Calculated properties

* KNbS$_{2}$ (P$\bar{6}$m2, no. 187): r2SCAN+rVV10 volume per atom 20 Å^3/atom; vs expt.: KNbS2 (P63/mmc): volume 19.65 Å³/atom (diffraction)
* BiNOF6 (P-1): r2SCAN+rVV10 volume per atom 14 Å^3/atom
* Na$_{2}$Li$_{2}$SrBi$_{2}$ (R$\bar{3}$m, no. 166): r2SCAN+rVV10 volume per atom 28 Å^3/atom
* Tl2Ca2O5 (Cmc21): r2SCAN meta-GGA volume per atom 14 Å^3/atom
* gillespite (BaFeSi$_{4}$O$_{10}$): r2SCAN+U volume per atom 14 Å^3/atom; vs expt.: volume 14.19 Å³/atom (diffraction)
* LiIrTe (P6$_{3}$/mmc, no. 194): r2SCAN+rVV10 volume per atom 16 Å^3/atom
* Ag$_{4}$HgP$_{12}$ (P2$_{1}$/c, no. 14): r2SCAN meta-GGA volume per atom 20 Å^3/atom
* TiW$_{2}$ (I4/mmm, no. 139): r2SCAN meta-GGA volume per atom 16 Å^3/atom
* Pd$_{4}$CuH$_{2}$ (C2/m, no. 12): r2SCAN meta-GGA volume per atom 11 Å^3/atom
* Mg$_{3}$HfNi$_{8}$Ga$_{4}$ (P$\bar{6}$m2, no. 187): r2SCAN meta-GGA volume per atom 14 Å^3/atom
* ZnCrTe2 (I-42d): r2SCAN meta-GGA volume per atom 30 Å^3/atom
* HfRuP (P$\bar{6}$2m, no. 189): DFT (PBEsol) volume per atom 15 Å^3/atom